Calculated properties

Ba2Ta2O7 (Cmcm)
functional: r2SCAN
average Bader volume of Ba: 22.4 Å3
average Bader volume of Ta: 9.4 Å3
average Bader volume of O: 14.2 Å3

chromium sesquioxide (Cr2O3) (Pbcn)
functional: r2SCAN+U
V/N: 9 Å^3/atom
experiment: Cr2O3 (R-3c): volume 9.66 Å³/atom (diffraction)

Rb2CoVS4 (Fddd)
functional: HSE06
theoretical E_g: 1.7 eV

SrAg3In9 (C2/m)
functional: r2SCAN
remark: metallic, and in good metals electrons carry most of the heat
Pugh's ratio B/G: 6.90
longitudinal wave velocity: 2.81 km s⁻¹
shear sound velocity: 0.98 km s⁻¹
average elastic wave velocity v_m: 1.12 km s⁻¹
Debye temperature: 115 K
minimum lattice thermal conductivity: 0.32 W/(m·K)

LaScAl4 (R-3m)
functional: r2SCAN
number of electrons in occupied 3p states per Al atom: 2.2
Al 3p-band center vs. E_F (occupied states): -3.10 eV

Fe8Co (I4/mmm)
functional: r2SCAN+SOC
Co orbital magnetic moment (spin quantization axis along c): 0.064 μ_B
orbital moment per Co atom (M ∥ a): 0.063 μ_B

CaCu6Ga4 (P-6m2)
functional: r2SCAN
imaginary part of the dielectric constant due to interband transitions at 3 eV: 7.8
imaginary part of the dielectric constant due to interband transitions at 5 eV: 6.7

La3Au2Zn4 (C2/m)
functional: r2SCAN
Fermi-level density of states g(E_F) in the presence of SOC: 0.71 per eV per atom

BaMn(BO3)2 (R-3)
functional: r2SCAN+U
theoretical direct-gap volume deformation potential a_V: -4.04 eV
volume dependence of the magnetic moment, ∂ln m/∂ln V: 0.42
bulk modulus (K): 106 GPa

NiPtF6 (R-3)
functional: GW (G₀W₀@r2SCAN)
theoretical E_g: 4.5 eV

Mn2AuS4 (Fd-3m)
functional: r2SCAN
electric field gradient V_zz at Mn: -0.98 ×10²¹ V/m²
manganese electric field gradient (EFG) asymmetry parameter: 0.00
magnitude of the Mn quadrupole coupling constant: 7.79 MHz
highest ν_NQR(Mn): 2.34 MHz
electric field gradient V_zz at Au: 0.00 ×10²¹ V/m²
electric field gradient V_zz at S: 3.42 ×10²¹ V/m²

BiCrIrO6 (P42nm)
functional: r2SCAN+U
(ρλ)_max (worst transport axis): 244 ×10⁻¹⁶ Ω m²
degree of spin polarization of the current: -19 %